DFT results

compound, symmetry, theory, bulk modulus B0 [GPa], lab value
monoclinic CoFeNi, "C2/m, monoclinic", MEAM (force field), 200, "CoFeNi (alloy, Fm-3m): bulk modulus 177 GPa (from single-crystal sound velocities)"
Ti8C3N, C222, MACE-MPA-0 (machine-learned potential), 167, -